First-principles data

Compound	Symmetry	Case	observed	Method	Remark	Result
DyO3Rh	Pnma, no. 62	(201) slab	-	r²SCAN	-	surface energy per unit area 1.91 J m-2
ErSbTi	I4/mmm, no. 139	-	-	r²SCAN	-	volume 23.2 A^3/atom
Fe8Ni	I4/mmm, no. 139	(310) slab	-	r²SCAN	-	workfunction 4.03 eV
BaIn6	I4/mmm, no. 139	slab: large	-	r²SCAN	-	Ead of H using r²SCAN 0.17 eV
Pd4Sb4Sr3	Immm, no. 71	(114) slab	-	r²SCAN	-	surface energy per unit area 0.73 J m-2
Mg2VO4	I41/amd	-	-	r²SCAN	-	calculated Eg (direct) 0.24 eV
AuCu16Hg8S8Si7Te24	P1, no. 1	-	-	r²SCAN+rVV10	-	magnetic moment per atom 0.00 μ_B/atom
GeTi2	I4/mcm, no. 140	(101) slab	-	r²SCAN	-	Ead (intact H2O, r2SCAN) -1.15 eV
ThNCl	P4/nmm	-	-	r²SCAN+rVV10	-	E_f -2.51 eV atom⁻¹
Ba2ISb	R-3m, no. 166	-	-	r²SCAN+rVV10	-	B0 24 GPa
NaH8BC4O4	C2/c	-	-	r²SCAN+rVV10	-	hole polaron level above the VBM 1.40 eV; self-trapping energy EST of a hole 0.30 eV
ordered Ga0.2Al0.8Sb	Imm2, no. 44	(110) slab	-	r²SCAN+rVV10	-	surface energy per unit area 0.87 J m-2
Ba2LiNa6	C2/m, no. 12	(11-1) slab	-	r²SCAN+rVV10	-	surface energy per unit area 0.33 J m-2
silver potassium carbonate (KAgCO3)	Ibca, no. 73	-	-	HSE06	-	calculated E_gap 3.80 eV
dilithium oxalate (Li2C2O4)	P21/c, no. 14	-	formation enthalpy -1375 kJ/mol, or -1.782 eV/atom (powder, 298.15 K, solution calorimetry)	r²SCAN+rVV10	-	E_f -1.74 eV atom⁻¹
BaBr2F2Pb	P4mm, no. 99	-	-	HSE06	-	magnetic moment per atom 0.00 μ_B/atom
ZrVSi	P4/nmm	(001) surface	-	the study of adsorption in HSE06 (starting from r²SCAN's structures)	-	hybrid-DFT (HSE06) adsorption energy for *O -1.706 eV
eta-N3Ta2	-	-	-	PBEsol	-	E_f -1.22 eV atom⁻¹
BaO3Zn2	Immm, no. 71	-	-	r²SCAN+rVV10	-	ρ_calc 6.65 g cm⁻³; E_compound − E_competing phases 3 meV/atom; cohesive energy Ec 4.43 eV atom⁻¹
NbO4V	Pbcn, no. 60	-	-	HSE06	-	largest atom-resolved magnetic moment 1.50 μ_B; magnetisation μ0M 0.18 T; min(E_non-FM) − EFM -8 meV per magnetic atom
silver tetraiodobismuthate (AgBiI4)	Imma, no. 74	-	-	r²SCAN	-	m*_DOS,e 0.71 m_0; DOS effective mass md* for holes 4.17 m_0; average hole effective mass (r2SCAN) 1.43 m_0; smallest splitting between the lowest and next conduction bands near the conduction band minimum 0.44 eV; lightest principal electron mass 0.23 m_0; maximum directional electron effective mass 0.73 m_0
Ga16La7O36Zr	P1, no. 1	-	-	HSEsol	the magnetic order is undecided	magnetic moment per atom 0.02 μ_B/atom
Ti47AgIn16	Cm	-	-	r²SCAN	the magnetic order is undecided	largest atom-resolved magnetic moment 1.12 μ_B; magnetisation μ0M 0.00 T; absolute spin polarisation at the Fermi level 0.00 %
Sb2Sc3Se	P-3m1, no. 164	-	-	r²SCAN	-	ρ_calc 5.34 g cm⁻³; E_compound − E_competing phases 24 meV/atom; cohesive energy Ec 4.63 eV atom⁻¹; total density of states (TDOS) at EF 0.33 per eV per atom